Q: What does r2SCAN meta-GGA give for chalcopyrite AgGaSe2 (space group I-42d) (at 2 GPa)?
A: The average volume per atom is 24.1 Å^3/atom.
When AgGaSe2 (I-42d) at ambient pressure is measured, the volume is 24.26 Å³/atom (diffraction).

Task: estimate the DFT (PBEsol) result for Au₃AsSe₃ (space group R3c).
Answer: ΔHf -0.01 eV per atom

Task: estimate the PBEsol+DMFT result for Fe₅Si₂Ge (space group I4/mmm).
Answer: largest screened d-shell local moment in the paramagnetic phase 2.259 μB and largest instantaneous d-shell magnetic moment 2.537 μB

Task: estimate the r2SCAN meta-GGA result for LiNbO3-type magnesium titanium trioxide (ε_biax = +2% in the (0001) plane).
Answer: direction-averaged hole mass mh (harmonic mean) 2.314 m0, E_strain 9.716 meV/atom and average in-plane normal stress (+ tensile, − compressive) 7.460 GPa

Task: estimate the r²SCAN+D3(BJ) result for TaTi₂Se₆ (space group C2/m).
Answer: near-Fermi-level density of states (DOS, window half-width ≈ 0.2 eV) 0.399 states/eV per atom

Q: What does HISS give for K₂CuC₂O₆ (space group Fdd2) (pressure: 6 GPa) (remark: doubtful: the result may have an error that comes from the set-up or the analysis)?
A: The direction-averaged hole mass mh (harmonic mean) is 3.837 m0.

Task: estimate the DFT (PBEsol) result for BiSbOSe2 (space group Cmc21) (on the lattice of BiSbOS2).
Answer: electron band mass 0.31 m0

Q: What does MS-PBEl give for Ti₆CoPt (space group I4/mmm) (+2% biaxial (001) strain at constant perpendicular cell length) (remark: doubtful: the average over energy may be far from the value at the Fermi level itself, and can even change the other way)?
A: The near-Fermi-level density of states (DOS, window half-width ≈ 0.2 eV) is 1.264 states/eV per atom.

Q: What does HSE06+D3(BJ) give for CuSnO2 (space group C2/m) (-1.5% biaxial strain in the (010) plane)?
A: The net magnetic moment μ is 0.00 μB/atom.

Q: What does HSE06+D3 give for C24H14N2O2Te2 (space group P21/c) (remark: doubtful: two programs disagree under rVV10)?
A: The electron band mass is 4.50 m0.

Task: estimate the SevenNet-l3i5 (machine-learned potential) result for NaNdO₂ (space group R-3m).
Answer: ΔHf -2.62 eV per atom

Q: What does MGGAC give for Zr₂AuGa₃ (space group R-3m)?
A: The near-Fermi-level density of states (DOS, window half-width ≈ 0.2 eV) is 0.483 states/eV per atom.

Task: estimate the HSE06+D3 result for β-krypton(II) fluoride (space group P4₂/mnm).
Answer: frequency of the lowest Γ-point optical mode (negative values denote imaginary frequencies) 40.79 cm⁻¹

Task: estimate the rev-vdW-DF2 result for Sc₄HfCd₅ (space group P4/mmm).
Answer: near-Fermi-level density of states (DOS, window half-width ≈ 0.2 eV) 1.089 states/eV per atom

Task: estimate the DFT (PBEsol) result for HfO2 (space group Pa-3) (on the lattice of PtO2).
Answer: strong-absorption onset (α = 10 μm⁻¹) 5.128 eV, R at 589 nm 16.80 %, refractive index at 589 nm 2.389, imaginary refractive index (589 nm) 0.000, refractive index at 193 nm 3.016 and imaginary refractive index (193 nm) 1.895
Measurements on unstrained HfO2 (phase not stated) find a refractive index of 2.08 (at 480 nm).

Q: What does r2SCAN meta-GGA give for Ag₁₂CuIn₃ (space group P4/mmm) (+2.4% [110] uniaxial strain, lateral dimensions fixed)?
A: The near-Fermi-level density of states (DOS, window half-width ≈ 0.4 eV) is 0.294 states/eV per atom and the uniaxial stress σ (positive in tension) is 3.316 GPa.

Task: estimate the r2SCAN meta-GGA result for In3Ga4SbAs6 (space group Cm).
Answer: average volume per atom 26.0 Å^3/atom

Q: What does SCAN give for cubic PbVO₃ (remark: doubtful: it includes the strain energy of another functional's geometry)?
A: The ΔHf is -2.11 eV per atom.

Task: estimate the SevenNet-0 (machine-learned potential) result for V₆MoRu (space group P4/mmm).
Answer: bulk modulus K 231 GPa

Task: estimate the SevenNet-l3i5 (machine-learned potential) result for GdCdGa (space group P6₃/mmc).
Answer: VRH shear modulus G 27.55 GPa, modulus of elasticity (Hill average) 71.97 GPa, C11 122.5 GPa, C12 59.81 GPa, C13 43.84 GPa and C33 61.61 GPa

Q: What does r2SCAN meta-GGA give for CmSe2 (space group P4/nmm)?
A: The ΔHf is -1.74 eV per atom.

Q: What does DFT (PBEsol) give for lanthanum stannate (space group Fd-3m) (+1.5% [110] uniaxial strain)?
A: The average volume per atom is 14.0 Å^3/atom.

Task: estimate the DFT (PBEsol) result for Ba3CaTa4Ir4 (space group I4mm).
Answer: near-Fermi-level density of states (DOS, window half-width ≈ 0.4 eV) 0.837 states/eV per atom

Q: What does r2SCAN meta-GGA give for Cs₃CuGe₄ (space group Pmmn)?
A: The average volume per atom is 35.6 Å^3/atom.